Calculations on rock-salt VC with PET-OMat-S (machine-learned potential) yield a longitudinal acoustic velocity (polycrystalline average) of 9.835 km/s, a S-wave velocity of the polycrystalline material of 6.088 km/s and a θD from elastic constants of 960.7 K.
Calculations on rock-salt NbN with DFT-PBEsol yield a longitudinal acoustic velocity (polycrystalline average) of 7.828 km/s, a S-wave velocity of the polycrystalline material of 4.023 km/s and a θD from elastic constants of 612.7 K. When it is measured, the Debye temperature is 363 K (calorimetric, heat capacity). When NbN (hexagonal epsilon-NbN, P63/mmc) is measured, the longitudinal speed of sound is 8.77 km/s (ceramic, 300 K, ultrasonic interferometry) and the transverse speed of sound is 4.91 km/s (ceramic, 300 K, ultrasonic interferometry).
With MACE-MPA-0 (machine-learned potential), we obtain for vacancy-ordered double perovskite SnRb2Br6 a longitudinal acoustic velocity (polycrystalline average) of 2.029 km/s, a S-wave velocity of the polycrystalline material of 1.151 km/s and a θD from elastic constants of 113.9 K.
With MACE-MPA-0+D3(BJ) (machine-learned potential), we obtain for TiSiO4 (F-43m) a longitudinal acoustic velocity (polycrystalline average) of 8.686 km/s, a S-wave velocity of the polycrystalline material of 3.729 km/s and a θD from elastic constants of 456.7 K.